Simulation summary

| formula | space group | system | functional | remark | result | experiment |
|---|---|---|---|---|---|---|
| hexagonal hafnium nitride HfN(10-10) surface | P63/mmc | t_film = 8.1 Å | PBEsol | - | calculated band gap 0.00 eV | bulk HfN (Fm-3m): band gap = 0 eV (a metal, no gap) |
| RbLi4La | P6/mmm | (11-20) surface, 7.8 Å film | revPBE | doubtful | density of electronic states g(E) within roughly 0.2 eV on either side of the Fermi level 0.717 states/eV per atom | - |
| orthorhombic NiGe(001) surface | Pnma | t_film = 5.7 Å | LDA | - | density of electronic states g(E) within roughly 0.2 eV on either side of the Fermi level 0.552 states/eV per atom | - |
| monoclinic Ga4TeSe2S | P2/m | - | PBE+D4 | - | calculated lowest direct bandgap 0.715 eV | - |
| dhcp Al | - | neutral interstitial Al, calculated in a cell of 48 atoms | LDA | doubtful | density of electronic states g(E) within roughly 0.4 eV on either side of the Fermi level 0.445 states/eV per atom | - |
| gallium sulfide GaS | - | Pb-on-Ga substitution in a sheet, sublattice concentration 1/18 | HSE06 | - | calculated largest gap near EF 1.511 eV; calculated energy gap between occupied and unoccupied states 0.734 eV; maximum site-projected spin moment 0.182 Bohr magnetons | - |
| MgCdZn2S4 | Amm2 | - | PBEsol | - | lattice parameter a 3.907 Å; b-axis length 7.800 Å; c 11.21 Å | - |
| Sc2TaNbN4 | P-6m2 | - | PBE | without LO-TO splitting | top zone-centre optical mode 675 cm-1 | - |
| hafnium tin selenide HfSnSe4 | - | 2D sheet | PBE | - | work function Φ 5.85 eV | - |
| tetragonal strontium cobalt arsenide SrCo2As2(101) surface | I4/mmm | t_film = 3.8 Å | r2SCAN | doubtful | work function Φ 4.47 eV | - |
| Pt2Mo-type VNi2 | Immm | (001) surface, 7.5 Å film | PBEsol | - | work function Φ 5.00 eV | - |
| NaCl-type AgI | - | S-on-I substitution, S doping level: 6.25% | LDA | - | calculated energy gap between occupied and unoccupied states 0.000 eV | - |
| monoclinic ordered Cd0.75Zn0.25Se | Pc | - | r2SCAN | - | average nearest-neighbor distance around Zn (CN = 4) 2.478 Å | - |
| cubic ruthenium germanide RuGe(110) surface | Pm-3m | t_film = 12.9 Å | r2SCAN | doubtful: it includes the strain energy of another functional's geometry | surface energy 1.43 J/m² | - |
| rutile HfO2(001) surface | P42/mnm | t_film = 4.8 Å | HSEsol | - | calculated lowest direct bandgap 3.960 eV | bulk HfO2 (phase not stated): smallest direct gap = 5.9 eV |
| CaMg2 | P63/mmc | (10-10) surface, 16.2 Å film | PBEsol | - | calculated band gap 0.00 eV | - |